When Nb₁₃LiO₃₃ in C2/m is calculated with r2SCAN meta-GGA, the atomic volume is 14 Å³ per atom. We ran vdW-DF-cx on rhodium ditelluride (RhTe₂) in Pnnm and found that its atomic volume is 24 Å³ per atom. In the lab, RhTe2 (Pa-3) shows a volume of 22.27 Å³/atom (diffraction). We ran r2SCAN meta-GGA on gallium (Ga) in Ibam (spin polarization neglected) and found that its atomic volume is 18 Å³ per atom. Experimentally, Ga (Cmcm) has a volume of 18.68 Å³/atom (257 K, diffraction). We ran r2SCAN meta-GGA on Be₂Hf₃Ge₂ in Immm and found that its atomic volume is 16 Å³ per atom. We ran r2SCAN meta-GGA on AgPdO3 in Cmmm and found that its atomic volume is 12 Å³ per atom. We ran r2SCAN+rVV10 on NdHf3S6 in C2/m and found that its atomic volume is 22 Å³ per atom. We ran r2SCAN+rVV10 on ruthenium carbide (RuC) in F4̄3m (spin polarization neglected) and found that its atomic volume is 12 Å³ per atom. When InKSiTe₄ in I222 is calculated with r2SCAN meta-GGA, the atomic volume is 38 Å³ per atom. When wurtsalt ZnZrN2 in P3m1 is calculated with r2SCAN meta-GGA, the atomic volume is 12 Å³ per atom. We ran r2SCAN meta-GGA on SnGa₂ZnP₄ in Pmn2₁ and found that its atomic volume is 21 Å³ per atom. We ran r2SCAN meta-GGA on In₄Zn₁₂MgNa₁₂Ge₁₆ in I4̄3m and found that its atomic volume is 21 Å³ per atom. When InBaO in P4/mmm is calculated with r2SCAN meta-GGA, the atomic volume is 23 Å³ per atom. We ran r2SCAN meta-GGA on Ta₂BiLaCa₄O₁₂ in P1 and found that its atomic volume is 14 Å³ per atom. We ran r2SCAN meta-GGA on CuKSe₄ in P2₁3 and found that its atomic volume is 31 Å³ per atom. When Cd₂MgAs₂ in P3̄m1 is calculated with r2SCAN+rVV10, the atomic volume is 22 Å³ per atom. We ran optB86b-vdW on KPt2O3 in R-3m and found that its atomic volume is 17 Å³ per atom.